* BiTeI (space group P3m1): HSE06, corrected for spin-orbit coupling computed minimum vertical gap between the valence and conduction bands 0.73 eV [expt.: BiTeI (P-3m1): band gap = 0.38 eV]
* chalcopyrite AgInSe$_{2}$: RPBE formation energy from the elements -0.42 eV per atom [expt.: formation enthalpy = -241.8 kJ/mol]
* Ba2BiFeS5 (space group Pnma): r²SCAN+rVV10 unit cell dimension a 12.099 Å, length of lattice vector b 8.896 Å, cell length c 8.831 Å [expt.: a = 12.121, b = 8.913, c = 8.837 Å (293 K, diffraction, on the paper's own axes)]
* Tm$_{2}$CdS$_{4}$ thiospinel: BLYP formation energy from the elements -1.78 eV per atom
* perovskite BaZrS$_{3}$, geometry from r2SCAN plus rVV10 nonlocal correlation: HLE17 computed minimum vertical gap between the valence and conduction bands 1.42 eV [expt.: band gap = 1.73 eV (perovskite, direct, UV-Vis and photoluminescence)]
* TlInP2Se6 (space group P-1): optB86b-vdW unit cell dimension a 6.492 Å, length of lattice vector b 7.541 Å, cell length c 12.208 Å, α 100.20 degrees, β 93.70 degrees, unit cell angle ∠(a, b) 114.10 degrees
* ZrGeTe$_{4}$ (space group Cmc2$_{1}$): r²SCAN+D3 mean atomic volume 29.9 A^3/atom [expt.: volume = 29.04 Å³/atom (150 K, diffraction)]
* intermetallic ErAu$_{2}$ (space group I4/mmm): r²SCANh mean atomic volume 20.1 A^3/atom [expt.: volume = 19.94 Å³/atom (diffraction)]
* GdB6 (space group Pm-3m): r²SCAN shear modulus (isotropic average) 102 GPa, Young's modulus (isotropic average) 257 GPa, elastic stiffness constant C$_{11}$ 487 GPa, elastic stiffness constant C$_{12}$ 23.1 GPa, elastic stiffness constant C$_{13}$ 23.1 GPa, elastic stiffness constant C$_{33}$ 487 GPa [expt.: Young's modulus = 209 GPa (polycrystal, 96.7% dense), C11 = 467 GPa (single crystal, 200 K, ultrasonic), C12 = 51 GPa (single crystal, 200 K, ultrasonic)]
* sodium aluminum germanide NaAlGe (space group P4/nmm): revTPSS unit cell dimension a 4.133 Å, cell length c 7.407 Å [expt.: a = 4.163, c = 7.415 Å (anti-PbFCl type, single crystal, single-crystal XRD)]
* srebrodolskite (Ca$_{2}$Fe$_{2}$O$_{5}$): BLYP computed minimum vertical gap between the valence and conduction bands 0.39 eV
* xenotime YPO$_{4}$ (space group I4$_{1}$/amd): vdW-DF-cx computed band gap 6.01 eV [expt.: optical gap = 8.55 eV (powder, 7 K, exciton peak in VUV luminescence excitation spectrum)]
* monoclinic CuF$_{2}$ (space group P2$_{1}$/c): revPBE+D3 formation energy from the elements -1.31 eV per atom [expt.: formation enthalpy = -128.8 kcal/mol (single crystal, 298.15 K, fluorine combustion calorimetry)]
* AlB2-type NbB$_{2}$: BEEF-vdW formation energy from the elements -0.73 eV per atom [expt.: formation enthalpy = -59 kcal/mol, or -0.853 eV/atom (298 K)]
* cadmium phosphide CdP$_{4}$ (space group P2$_{1}$/c): rVV10 unit cell dimension a 5.332 Å, length of lattice vector b 5.232 Å, cell length c 7.770 Å, β 99.77 degrees [expt.: a = 5.27, b = 5.19, c = 7.66 Å (X-ray diffraction, on the paper's own axes)]
* zinc-blende AlP (space group F-43m): HSE06+D3 unit cell dimension a 5.420 Å [expt.: a = 5.463 Å (298 K)]
* TeCl$_{4}$ (space group C2/c): optB88-vdW unit cell dimension a 16.794 Å, length of lattice vector b 10.467 Å, cell length c 14.988 Å, β 116.76 degrees
* CaTe$_{2}$O$_{5}$ (space group P2$_{1}$/c): LDA electronic contribution to the dielectric constant 4.12
* γ-CuI (space group F-43m): rev-vdW-DF2 (remark: without LO-TO splitting) highest Γ-point phonon frequency 130 1/cm [expt.: highest zone-centre phonon = 126 cm⁻¹ (300 K, inelastic neutron scattering)]
* MgAl$_{2}$O$_{4}$ spinel (space group Fd-3m): BLYP (remark: without LO-TO splitting) highest Γ-point phonon frequency 729 1/cm [expt.: highest zone-centre phonon = 768 cm⁻¹ (cubic spinel, single crystal, confocal Raman)]
* xenotime-type LuPO$_{4}$: r²SCAN+rVV10 unit cell dimension a 6.769 Å, cell length c 5.947 Å [expt.: a = 6.792, c = 5.954 Å (diffraction)]
* monoclinic As$_{2}$Te$_{3}$: r²SCAN+rVV10, corrected for spin-orbit coupling formation energy from the elements 0.00 eV per atom [expt.: formation enthalpy = -38 kJ/mol]
* NaH$_{3}$Se$_{2}$O$_{6}$ (space group P2$_{1}$/c), using the r²SCAN-relaxed structure: G₀W₀@r²SCAN computed band gap 7.34 eV [expt.: optical gap = 4.9 eV (single crystal, 298 K, approximate value, optical absorption edge)]
* CaI2 (space group P-3m1): r²SCANh formation energy from the elements -1.91 eV per atom [expt.: formation enthalpy = -127.8 kcal/mol (CdI2 type, 298 K)]